{"formula": "RbLi2AgBr4", "sg": "I-42m", "xc": "r2SCAN+rVV10", "V/N [A^3/atom]": 28.4}
{"formula": "Mg2Cu3Ge", "sg": "P63/mmc", "xc": "r2SCAN", "V/N [A^3/atom]": 14.5}
{"formula": "Cu3PS4", "sg": "P-43m", "measured": "Cu3PS4 (Pmn21): volume = 17.52 Å³/atom (diffraction)", "xc": "r2SCAN", "V/N [A^3/atom]": 17.2}
{"formula": "LaY2Ag6", "sg": "P6/mmm", "xc": "r2SCAN", "V/N [A^3/atom]": 22.8}
{"formula": "CrPd15Sn4", "sg": "P4/mmm", "xc": "r2SCAN", "V/N [A^3/atom]": 15.8}
{"formula": "Mg3HfPd12", "sg": "P4/mmm", "xc": "r2SCAN", "V/N [A^3/atom]": 15.4}
{"formula": "Hf2ZnC", "sg": "R3m", "xc": "r2SCAN", "V/N [A^3/atom]": 16.4}
{"formula": "Ti4InC2Bi", "sg": "P-6m2", "xc": "r2SCAN", "V/N [A^3/atom]": 15.5}
{"formula": "Ag2SbTe5", "sg": "P-1", "xc": "r2SCAN+rVV10", "V/N [A^3/atom]": 28.9}
{"formula": "La7VO7Se5", "sg": "Cmcm", "xc": "r2SCAN", "V/N [A^3/atom]": 20.9}
{"formula": "IrBi2", "sg": "Pnnm", "xc": "r2SCAN+rVV10", "V/N [A^3/atom]": 25.0}
{"formula": "MgCuAuIn", "sg": "F-43m", "xc": "r2SCAN", "V/N [A^3/atom]": 17.2}
{"formula": "(NH4)2MgF4", "sg": "P21/c", "xc": "r2SCAN+rVV10", "V/N [A^3/atom]": 7.3}
{"formula": "Ba2CaPt4In3", "sg": "P-4m2", "xc": "r2SCAN", "V/N [A^3/atom]": 25.3}
{"formula": "Sr2Rh3IrGe4", "sg": "P-4m2", "xc": "r2SCAN", "V/N [A^3/atom]": 19.1}
{"formula": "Pd2Au6Al", "sg": "C2/m", "xc": "r2SCAN", "V/N [A^3/atom]": 16.5}
{"formula": "FeSb(PO4)2", "sg": "P21/m", "xc": "r2SCAN+U+rVV10", "V/N [A^3/atom]": 12.5}
{"formula": "TiFeRhGe", "sg": "F-43m", "xc": "r2SCAN", "V/N [A^3/atom]": 13.4}
{"formula": "C18H18N2O8", "sg": "P-1", "measured": "volume = 9.14 Å³/atom (100 K, diffraction)", "xc": "r2SCAN+rVV10", "V/N [A^3/atom]": 8.8}
{"formula": "Fe3AuN", "sg": "Pm-3m", "xc": "r2SCAN", "V/N [A^3/atom]": 11.7}
{"formula": "LiCa2BiSe4", "sg": "P2/m", "xc": "r2SCAN+rVV10", "V/N [A^3/atom]": 25.1}
{"formula": "PbCdCl4", "sg": "C2/m", "xc": "r2SCAN+rVV10", "V/N [A^3/atom]": 27.2}
{"formula": "parkerite-type Ni3Bi2S2", "measured": "volume = 18.28 Å³/atom (diffraction)", "xc": "r2SCAN", "V/N [A^3/atom]": 18.4}
{"formula": "TlCeF5", "sg": "Immm", "xc": "r2SCAN", "V/N [A^3/atom]": 24.1}